Simulation summary

| Compound | Symmetry | Case | Theory | Remark | Result | lab value |
|---|---|---|---|---|---|---|
| tetragonal LiO4ScZn2 | I-42m | - | MACE-MPA-0 (machine-learned potential) | without LO-TO splitting | ω_max(Γ) 573 cm-1 | - |
| monoclinic CaPbSnSrTe4 | P2/m | +2% uniaxial strain along [010] | hybrid DFT (HSE06) | - | calculated direct band gap 1.704 eV; orientationally averaged effective hole mass (harmonic average) 0.317 m0; strain energy per atom 1.717 meV/atom; uniaxial stress (tension positive) 0.903 GPa | - |
| monoclinic C2H8CdI2N4Se2 | P2_1/c | - | SG4 | - | conduction-band effective mass 0.72 m0 | - |
| Ta5Cr4 | I4/mmm | - | OFR2 | doubtful: it includes the strain energy of another functional's geometry | ΔE_f 0.05 eV/atom | - |
| rhombohedral P2S2Se | R-3m | - | HSEsol | - | calculated energy band gap 0.67 eV | - |
| monoclinic Nb4STe9Zr | Cm | - | r2SCAN+rVV10 | - | mean density of states in a window of roughly ±0.4 eV centred on E_F 0.397 states/eV per atom | - |
| CoIrNiSi6 | P3m1 | - | DFT (LDA) | doubtful: it includes the strain energy of another functional's geometry | ΔE_f -0.53 eV/atom | - |
| monoclinic CsI6K4Rb | C2/m | - | DFT (LDA) | - | ΔE_f -2.02 eV/atom | - |
| orthorhombic CuGe2P3 | Imm2 | - | r2SCAN-L | - | mean density of states in a window of roughly ±0.2 eV centred on E_F 0.056 states/eV per atom | - |
| AgS2O5 | C2/c | - | r2SCAN+D3(BJ) | - | avg. NN distance at the S site (3 neighbors) 1.558 angstrom | - |
| MnRhCoAl | P42/mmc | - | PBEsol+DMFT | - | largest screened d-shell local moment in the paramagnetic phase 3.521 μB; largest instantaneous d-shell magnetic moment 3.692 μB | - |
| fct FePt | - | - | GAM | not the ground state | net magnetic moment μ 0.00 μB/atom | net moment = 1.7 μB/atom |
| rhombohedral Al2In2N5Sc | R3m | on the lattice of ScIn2Ga2N5 | hybrid DFT (HSE06) | - | mean distance to the closest neighbouring atom 2.015 angstrom; avg. NN distance at the Al site (4 neighbors) 1.996 angstrom | - |
| cubic AgF3Na | Pm-3m | - | DFT (PBEsol) | - | density ρ 4.009 g/cm³; mean distance to the closest neighbouring atom 2.311 angstrom; unit cell dimension a 4.269 angstrom; avg. NN distance at the Na site (12 neighbors) 3.019 angstrom | - |
| tetragonal AuRhV | I4mm | - | DFT (PBEsol) | - | ΔE_f -0.17 eV/atom | - |
| Ni2In-type strontium fluoride | - | at 12 GPa | DFT (r2SCAN) | - | V/N 12.4 Å³/atom | SrF2 (Fm-3m) at ambient pressure: volume = 15.54 Å³/atom (diffraction) |